Calculated properties

LDA run on AlInZn₄O₇ (P6₃/mmc, no. 194) finished: calculated smallest direct gap = 1.437 eV
SevenNet-l3i5 (machine-learned potential) run on TiLa₂SrO₆ (R3̄, no. 148) (remark: without LO-TO splitting) finished: top optical phonon = 634 cm⁻¹
HSE06+D3(BJ) run on magnesium scandium sulfide (R3̄m, no. 166), sheared by +3.6% between the [112̄0] and [11̄00] axes finished: calculated smallest direct gap = 3.170 eV, hole mass (harmonic mean over directions) = 1.253 m_e [observed: unstrained MgSc2S4 (Fd-3m): band gap 3.0 eV (powder, 300 K, optical)]
MACE-MPA-0 (machine-learned potential) run on FeMo₄ (I4/m, no. 87) finished: energy of formation = 0.12 eV per atom
rMGGAC run on dimolybdenum nitride (I4₁/amd, no. 141), sheared by +1.2% between the [110] and [001] axes finished: density of states within about 0.2 eV of the Fermi level = 0.663 states/eV per atom
BEEF-vdW run on rhombohedral boron nitride, at p = 3 GPa finished: volume = 8.7 Å³ per atom [observed: BN (F-43m) at ambient pressure: volume 5.91 Å³/atom (diffraction)]
rev-vdW-DF2 run on Bi₂S₂ICl (P3m1, no. 156) finished: energy of formation = -0.68 eV per atom
HSEsol run on Ta₃HfSi₂C₆ (P3m1, no. 156) finished: density of states within about 0.4 eV of the Fermi level = 0.184 states/eV per atom
PBEsol run on AlGa₄B₃Sb₈ (Pmm2, no. 25) finished: calculated band gap = 0.00 eV
r2SCAN run on SnPb₂STeSe (Cmcm, no. 63) finished: calculated band gap = 0.39 eV
MS1 run on Ti4PbSiC2 (P-6m2) finished: density of states within about 0.2 eV of the Fermi level = 0.401 states/eV per atom
HSE06 run on CuCoIrW (F4̄3m, no. 216), at p = 2 GPa finished: density of states within about 0.2 eV of the Fermi level = 0.425 states/eV per atom, spin polarisation near the Fermi level = 70.26 %, largest spin moment on one atom = 1.693 μB
QSGW run on zinc aluminate spinel finished: calculated band gap = 7.99 eV
rVV10 run on Mo2W2S5Te3 (P3m1) finished: bulk modulus = 53 GPa
WC run on hcp elemental iron (P6₃/mmc, no. 194), sheared by +3.6% between the [112̄0] and [11̄00] axes finished: density of states within about 0.2 eV of the Fermi level = 1.181 states/eV per atom, mean Fermi velocity = 3.674 10⁵ m/s, energy relative to the unstrained cell = 8.254 meV/atom, shear stress = 7.340 GPa
optB88-vdW run on In4NAs2Sb (R3m), -2% uniaxial strain along [0001] finished: density of states within about 0.2 eV of the Fermi level = 0.121 states/eV per atom
SevenNet-l3i5 (machine-learned potential) run on Ba3CaAg4Se2Te2F4 (I4mm), +2.4% biaxial strain in the (001) plane, other dimensions held finished: energy relative to the unstrained cell = 7.965 meV/atom, mean in-plane stress, positive in tension = 2.121 GPa
TPSS run on HfTaCSi (R3m) finished: calculated band gap = 0.00 eV
r2SCAN run on Al₅Pt₂Ta (I4/mmm, no. 139) finished: calculated band gap = 0.00 eV
rSCAN run on TaCs₂OBr₅ (I4mm, no. 107) finished: hole mass (harmonic mean over directions) = 1.432 m_e
revTPSS run on TaHf₅SiC₃ (P3m1, no. 156) finished: volume = 15.7 Å³ per atom
HSE06 run on tetragonal scheelite bismuth orthovanadate, -0.8% equibiaxial strain in (001) finished: lattice constant a = 5.069 Å, lattice constant c = 11.74 Å, density = 7.134 g/cm³, mean distance to the nearest neighbour = 1.825 Å, shortest distance from O to its first shell of neighbours = 1.708 Å, longest distance from O to its first shell of neighbours = 1.708 Å [observed: unstrained BiVO4 (pucherite, Pbcn): density 6.69 g/cm³; unstrained BiVO4 (tetragonal scheelite type, I41/a): a = 5.147, c = 11.722 Å]
PBEsol run on Tl₂PdNaF₆ (I4/mmm, no. 139) finished: volume = 15.6 Å³ per atom
N12 run on Ni₃IrZr₂ (R3̄m, no. 166) (remark: doubtful: it includes the strain energy of another functional's geometry) finished: energy of formation = -0.55 eV per atom
AM05 run on ordered Ta₀.₅Nb₀.₅Rh₃ (P4/mmm, no. 123) (remark: doubtful: it includes the strain energy of another functional's geometry) finished: energy of formation = -0.57 eV per atom
WC run on Zn₂CdPbSe₄ (P3m1, no. 156) finished: calculated band gap = 1.01 eV
r2SCAN run on SnCa₂Ba (Cmcm, no. 63), -0.8% equibiaxial strain in (001) finished: lattice constant a = 5.128 Å, lattice constant b = 13.47 Å, lattice constant c = 9.215 Å, density = 3.507 g/cm³, mean distance to the nearest neighbour = 3.392 Å, shortest distance from Ca to its first shell of neighbours = 3.263 Å
rMGGAC run on Pb₄H₆Cl₁₀Si₄ (P1̄, no. 2), at p = 1.5 GPa finished: calculated band gap = 2.67 eV
HSE06 run on NbZrSi (P6̄2m, no. 189) finished: volume = 17.9 Å³ per atom
LDA run on CsLiHgTe2 (I-4m2) finished: energy of formation = -0.82 eV per atom
r2SCAN run on Cr₂YSi₂ (I4/mmm, no. 139) finished: volume = 17.0 Å³ per atom
PBEsol run on dimanganese trioxide (R3̄c, no. 167) finished: density of states within about 0.2 eV of the Fermi level = 0.613 states/eV per atom, largest spin moment on one atom = 2.385 μB [observed: Mn2O3 (Pbca): ordered moment 3.3 μB (for Mn, 2 K, neutron powder diffraction)]